In2PAs [P3m1, trigonal] (uniaxial strain ε = -1% along [0001]) was studied in PET-OMat-S (machine-learned potential) (remark: without LO-TO splitting), where its highest phonon wavenumber at q = 0 (without LO–TO splitting) equals 290 cm^-1. Within DFT-PBE, NaMgAs [P4/nmm] (+1.5% uniaxial strain along [001]) (remark: without LO-TO splitting) is found to have a highest phonon wavenumber at q = 0 (without LO–TO splitting) of 303 cm^-1. MgHgO2 [P3m1, trigonal] was studied in MACE-MPA-0 (machine-learned potential) (remark: without LO-TO splitting), where its highest phonon wavenumber at q = 0 (without LO–TO splitting) equals 536 cm^-1. rhombohedral aluminum carbide was studied in PET-MAD-S 1.6+D3(BJ) (machine-learned potential) (remark: without LO-TO splitting), where its highest phonon wavenumber at q = 0 (without LO–TO splitting) equals 884 cm^-1. Experimentally, it has a highest zone-centre phonon of 864 cm⁻¹ (the highest of six Raman-active modes, at room temperature, by Raman spectroscopy, on a powder). PtSb [P6_3/mmc, hexagonal] (in the PtBi lattice) was studied in MACE-MPA-0 (machine-learned potential) (remark: without LO-TO splitting), where its highest phonon wavenumber at q = 0 (without LO–TO splitting) equals 142 cm^-1. Within DFT-PBEsol, KGaHg2 [F-43m, cubic] (remark: without LO-TO splitting) is found to have a highest phonon wavenumber at q = 0 (without LO–TO splitting) of 163 cm^-1. rock-salt lanthanum arsenide (-1.2% isotropic strain within the (001) plane) was studied in CHGNet 0.3.0 (machine-learned potential) (remark: without LO-TO splitting), where its highest phonon wavenumber at q = 0 (without LO–TO splitting) equals 87 cm^-1. Within DFT-PBEsol, Al3InSb2As2 [Pmm2] (remark: without LO-TO splitting) is found to have a highest phonon wavenumber at q = 0 (without LO–TO splitting) of 346 cm^-1. germanium [P6_3/mmc, hexagonal] was studied in PET-OMat-S (machine-learned potential) (remark: without LO-TO splitting), where its highest phonon wavenumber at q = 0 (without LO–TO splitting) equals 103 cm^-1. In experiments on Ge (diamond, Fd-3m), the highest zone-centre phonon is 300.7 cm⁻¹ (single crystal, 298 K, Raman scattering). Heusler LiAg2In was studied in WC (remark: without LO-TO splitting), where its highest phonon wavenumber at q = 0 (without LO–TO splitting) equals 310 cm^-1. IrSbTe [Pca21] was studied in DFT-PBEsol (remark: without LO-TO splitting), where its highest phonon wavenumber at q = 0 (without LO–TO splitting) equals 209 cm^-1. ZrSiO4 [P21/c] was studied in DFT-PBEsol (remark: without LO-TO splitting), where its highest phonon wavenumber at q = 0 (without LO–TO splitting) equals 832 cm^-1. In experiments on ZrSiO4 (zircon, tetragonal, I41/amd), the highest zone-centre phonon is 1008 cm⁻¹ (Raman spectroscopy). strontium hafnate [Imma, orthorhombic] was studied in DFT-PBEsol (remark: without LO-TO splitting), where its highest phonon wavenumber at q = 0 (without LO–TO splitting) equals 820 cm^-1. Within Tersoff (force field), Si3C [P-4m2] (+3.6% biaxial strain in the (001) plane) (remark: without LO-TO splitting) is found to have a highest phonon wavenumber at q = 0 (without LO–TO splitting) of 815 cm^-1. Within PET-MAD-S 1.6+D3(BJ) (machine-learned potential), In4GaN5 [R3m, rhombohedral] (remark: without LO-TO splitting) is found to have a highest phonon wavenumber at q = 0 (without LO–TO splitting) of 675 cm^-1. Within Stillinger-Weber (force field), Hg2SSe [P6_3mc, hexagonal] (remark: without LO-TO splitting) is found to have a highest phonon wavenumber at q = 0 (without LO–TO splitting) of 338 cm^-1. AgBeAs [P6_3/mmc, hexagonal] was studied in DFT-PBEsol (remark: doubtful; without LO-TO splitting), where its highest phonon wavenumber at q = 0 (without LO–TO splitting) equals 685 cm^-1. Within MACE-MPA-0 (machine-learned potential), CdMg3O4 [P3m1] (remark: without LO-TO splitting) is found to have a highest phonon wavenumber at q = 0 (without LO–TO splitting) of 579 cm^-1. Within DFT-PBEsol, titanium nitride (+1.5% [111] uniaxial strain, lateral dimensions fixed) (remark: without LO-TO splitting) is found to have a highest phonon wavenumber at q = 0 (without LO–TO splitting) of 521 cm^-1. β-MgCl2 [P-3m1] (+1.5% biaxial strain in the (0001) plane, other dimensions held) was studied in r2SCAN+D3(BJ) (remark: without LO-TO splitting), where its highest phonon wavenumber at q = 0 (without LO–TO splitting) equals 339 cm^-1. Ag2PtSn [F-43m] was studied in MACE-MPA-0 (machine-learned potential) (remark: without LO-TO splitting), where its highest phonon wavenumber at q = 0 (without LO–TO splitting) equals 134 cm^-1. Within SevenNet-l3i5 (machine-learned potential), Rb2BiPb3 [R-3m, rhombohedral] (remark: without LO-TO splitting) is found to have a highest phonon wavenumber at q = 0 (without LO–TO splitting) of 64 cm^-1. RbKAl2F8 [Cmmm] was studied in rVV10 (remark: without LO-TO splitting), where its highest phonon wavenumber at q = 0 (without LO–TO splitting) equals 637 cm^-1. Within DFT-PBEsol, α-magnesium antimonide (remark: without LO-TO splitting) is found to have a highest phonon wavenumber at q = 0 (without LO–TO splitting) of 247 cm^-1.